Benchmark for Tl2PbGeS4 (P21/c)

Volume: calculated: r2SCAN+rVV10 26.33 Å³/atom | experiment: 26.58 Å³/atom (diffraction)
Density: calculated: r2SCAN+rVV10 6.44 g/cm³ | experiment: 6.38 g/cm³ (monoclinic, calculated from X-ray cell)